Computed values

Q: What does MACE-MPA-0 (machine-learned potential) give for Pd3Ag3Sn2 [Pmm2]?
A: The lowest optical-branch frequency at the BZ center (negative for an imaginary mode) is 55.01 cm-1.

Task: estimate the GGA-PBE result for magnesium silicon nitride [P3m1, trigonal] ((0001) plane strained biaxially by +1.5%, remaining dimensions unchanged).
Answer: lowest optical-branch frequency at the BZ center (negative for an imaginary mode) 212.7 cm-1, mean clamped-ion dielectric constant 4.861 and isotropically averaged refractive index n(λ → ∞) 2.205

Task: estimate the GFN1-xTB (tight binding) result for Ga5AlP4As2 [Cm, monoclinic].
Answer: lowest optical-branch frequency at the BZ center (negative for an imaginary mode) 58.78 cm-1

Task: estimate the PET-OMat-S (machine-learned potential) result for AlNbC2 [P63mc, hexagonal].
Answer: lowest optical-branch frequency at the BZ center (negative for an imaginary mode) 97.44 cm-1

Q: What does SevenNet-l3i5 (machine-learned potential) give for CsInCl4 [R-3m]?
A: The lowest optical-branch frequency at the BZ center (negative for an imaginary mode) is -110.8 cm-1.

Task: estimate the GGA-PBEsol result for sinoite (disilicon dinitride oxide) ((100) plane strained biaxially by +2%, remaining dimensions unchanged).
Answer: lowest optical-branch frequency at the BZ center (negative for an imaginary mode) 157.0 cm-1, mean clamped-ion dielectric constant 3.388 and isotropically averaged refractive index n(λ → ∞) 1.841
In experiments on unstrained Si2N2O (sinoite, Cmc21), the refractive index is 1.85 (at 589 nm, greatest principal value).

Task: estimate the PET-MAD-S 1.6+D3(BJ) (machine-learned potential) result for KAlF4 [I-4m2].
Answer: lowest optical-branch frequency at the BZ center (negative for an imaginary mode) -57.60 cm-1

Task: estimate the GGA-PBEsol result for α-cristobalite silicon(IV) oxide.
Answer: lowest optical-branch frequency at the BZ center (negative for an imaginary mode) 45.01 cm-1 and mean clamped-ion dielectric constant 2.253
Experimentally, it has an electronic permittivity of 2.2 (along c).